{"compound": "Ge₃Sc₂Se₃Te₃", "space_group": "C2/m, No. 12", "system": "at 1 GPa", "method": "DFT-PBE", "theoretical band gap [eV]": 0.22}
{"compound": "MoNbN₂", "space_group": "P321, No. 150", "method": "DFT-r2SCAN", "theoretical band gap [eV]": 0.00}
{"compound": "Y₅Si₃C", "space_group": "P6₃/mcm, No. 193", "system": "+3.6% uniaxial strain along [1-100], other dimensions held", "method": "DFT-r2SCAN", "theoretical band gap [eV]": 0.00}
{"compound": "PdSb₂S₆", "space_group": "C2/m, No. 12", "method": "DFT (LDA)", "theoretical band gap [eV]": 0.00}
{"compound": "InAlN₂", "space_group": "P3m1, No. 156", "system": "P3m1 order with 12% unlike pairs", "method": "DFT-PBE", "remark": "doubtful: the gap is so narrow that the bands may be crossed or inverted", "theoretical band gap [eV]": 0.02, "measured": "Al0.5In0.5N (alloy, wurtzite, P63mc): optical gap 2.56 eV (film, sputtered on sapphire, degenerate n-type 10^20-10^21 cm-3, Burstein-Moss shifted)"}
{"compound": "4H-SiC", "system": "+2% biaxial strain in the (11-20) plane", "method": "GW (G0W0@PBE)", "theoretical band gap [eV]": 2.80, "measured": "unstrained SiC (4H, P63mc): band gap 3.3 eV"}
{"compound": "Ca₃AsTaO₇", "space_group": "I4mm, No. 107", "method": "WC", "theoretical band gap [eV]": 0.00}
{"compound": "In₆Se₅S", "system": "atomically thin sheet, +2.4% biaxial strain in its plane", "method": "revPBE", "theoretical band gap [eV]": 1.03}
{"compound": "BN", "system": "atomically thin sheet", "method": "r2SCAN+D3(BJ)", "theoretical band gap [eV]": 5.24}
{"compound": "Ba₂ZrTiO₆", "space_group": "P4mm, No. 99", "system": "started as P4mm", "method": "HSEsol", "theoretical band gap [eV]": 3.80, "measured": "Ba2ZrTiO6 (alloy, Pm-3m): band gap 3.3 eV (diffuse reflectance)"}
{"compound": "stannite-type Cu₂ZnSnSe₄", "system": "+1.6% biaxial strain in the (001) plane, other dimensions held", "method": "DFT-HSE06", "theoretical band gap [eV]": 0.51, "measured": "unstrained Cu2ZnSnSe4 (kesterite): band gap 1.0 eV (direct)"}
{"compound": "wurtzite InN", "system": "-3.6% biaxial strain in the (11-20) plane, other dimensions held", "method": "DFT-PBEsol", "theoretical band gap [eV]": 0.00, "measured": "unstrained InN (P63mc): band gap 0.7 eV (approximate)"}
{"compound": "AlGaN₂", "space_group": "R3̄m, No. 166", "system": "on the lattice of ScGaN2", "method": "PW91", "theoretical band gap [eV]": 1.16}
{"compound": "SbSBr", "space_group": "Pnma, No. 62", "method": "PBE+D4", "theoretical band gap [eV]": 1.60, "measured": "optical gap 2.2 eV (approximate, light absorption)"}
{"compound": "NbPO₅", "space_group": "P4/nmm, No. 129", "system": "-1% biaxial strain in the (001) plane", "method": "HSE06@PBE", "theoretical band gap [eV]": 5.40}
{"compound": "HfZrGe₂O₈", "space_group": "I4̄, No. 82", "system": "+2% biaxial strain in the (001) plane", "method": "HSE06@PBE", "theoretical band gap [eV]": 5.57}